{"compound": "BaNi2PAs", "space_group": "P4mm", "system": "spins alternating (110) planes", "method": "PBE", "net spin moment [μB per atom]": 0.00}
{"compound": "OsFe5Pt2 intermetallic", "space_group": "#65", "method": "r2SCAN", "net spin moment [μB per atom]": 1.94}
{"compound": "Sr2Ni2GeO7", "space_group": "#4", "method": "r2SCAN", "net spin moment [μB per atom]": 0.00}
{"compound": "Co4Ag3Al7", "space_group": "P3m1", "method": "r2SCAN", "net spin moment [μB per atom]": 0.32}
{"compound": "tantalum chromium molybdenum nitride TaCrMo4N6", "space_group": "#156", "method": "PBEsol", "net spin moment [μB per atom]": 0.00}
{"compound": "CrAlO2Cl2", "space_group": "#25", "system": "uniaxially strained by -1.5% along [010]", "method": "SCAN", "net spin moment [μB per atom]": 0.50}
{"compound": "titanium vanadium niobium oxide TiV2NbO8", "space_group": "#71", "system": "strained +0.75% in shear between [100] and [001]", "method": "PBEsol", "net spin moment [μB per atom]": 0.25}
{"compound": "Ru4GeSi", "space_group": "#187", "method": "PBEsol", "net spin moment [μB per atom]": 0.18}
{"compound": "layered lithium nickelate", "space_group": "#166", "system": "(0001) biaxial strain, ε_∥ = +1.6%, ε_⊥ = 0", "method": "PBEsol", "net spin moment [μB per atom]": 0.25}
{"compound": "BiMnO2S", "space_group": "P4mm", "system": "on the lattice of BiCoO2S", "method": "r2SCAN+rVV10", "net spin moment [μB per atom]": 0.80}
{"compound": "Cr2HfTiN4", "space_group": "P2/m", "method": "PBE", "net spin moment [μB per atom]": 0.51}
{"compound": "tetrataenite (NiFe)", "method": "PBE", "net spin moment [μB per atom]": 1.63, "lab value": "Fe0.5Ni0.5 (alloy, Fm-3m): saturation moment per atom 1.65 μB (magnetisation)"}
{"compound": "Li2CuO2", "space_group": "C2/c", "method": "revPBE", "net spin moment [μB per atom]": 0.00, "lab value": "Li2CuO2 (Immm): saturation moment per atom 0.198 μB (single crystal, in a saturating field, 1.45 K, pulsed-field magnetization to 60 T)"}
{"compound": "manganese cobalt vanadium oxide MnCoVO4", "space_group": "#12", "method": "PBE+U", "net spin moment [μB per atom]": 0.29}
{"compound": "lead titanium tantalum oxide Pb2TiTaO6", "space_group": "#123", "system": "uniaxially strained by +0.5% along [100]", "method": "TPSS", "remark": "doubtful", "net spin moment [μB per atom]": 0.07}
{"compound": "Co3Ni4Cu3 intermetallic", "space_group": "#156", "system": "-1% biaxial strain parallel to (0001)", "method": "PBEsol", "net spin moment [μB per atom]": 0.68}
{"compound": "bismuth manganese niobium oxide Bi3MnNbO9", "space_group": "#4", "method": "r2SCAN", "net spin moment [μB per atom]": 0.21}
{"compound": "lithium iron osmium oxide Li4FeOsO6", "space_group": "#5", "method": "PBE+U", "net spin moment [μB per atom]": 0.17}
{"compound": "Y2NiMnO6", "space_group": "P-6m2", "method": "r2SCAN", "net spin moment [μB per atom]": 0.42, "lab value": "Y2NiMnO6 (P21/c): saturation moment per atom 0.497 μB (polycrystal, 5 K, magnetization up to 5 T)"}
{"compound": "K4Mg2Ni6Au intermetallic", "space_group": "#166", "method": "PBE", "net spin moment [μB per atom]": 0.09}
{"compound": "LiPbFeF6", "space_group": "P-31c", "method": "r2SCAN", "net spin moment [μB per atom]": 0.00}
{"compound": "α-strontium manganite", "space_group": "#194", "method": "PBEsol", "remark": "not the ground state", "net spin moment [μB per atom]": 0.60}
{"compound": "europium barium titanium oxide EuBaTi2O6", "space_group": "#123", "method": "PBEsol", "net spin moment [μB per atom]": 0.68}
{"compound": "Ba5Ta2V2O15", "space_group": "P-3m1", "method": "r2SCAN", "net spin moment [μB per atom]": 0.00}
{"compound": "B-gadolinia", "system": "-3.6% biaxial strain parallel to (001)", "method": "r2SCAN", "net spin moment [μB per atom]": 2.80}
{"compound": "BaCr2SnO6", "space_group": "P4/mmm", "system": "on the lattice of BaTi2SnO6", "method": "PBEsol", "net spin moment [μB per atom]": 0.40}
{"compound": "barium chromium antimonide BaCrSb2", "space_group": "#139", "system": "-2.25% strain along [001], no Poisson relaxation", "method": "PBEsol", "net spin moment [μB per atom]": 0.00}
{"compound": "strontium hafnium manganese oxide Sr2HfMnO6", "space_group": "#123", "method": "PBE+U", "remark": "not the ground state", "net spin moment [μB per atom]": 0.33}
{"compound": "ScTiCu2 intermetallic", "space_group": "#123", "method": "LDA", "net spin moment [μB per atom]": 0.11}
{"compound": "Hf6Mn16Si7", "space_group": "Fm-3m", "method": "PBE", "net spin moment [μB per atom]": 0.66}
{"compound": "titanium vanadium silicide Ti3V2Si3", "space_group": "#193", "method": "PBE", "net spin moment [μB per atom]": 0.00}
{"compound": "Re2S3Te", "space_group": "P3m1", "method": "r2SCAN", "net spin moment [μB per atom]": 0.16}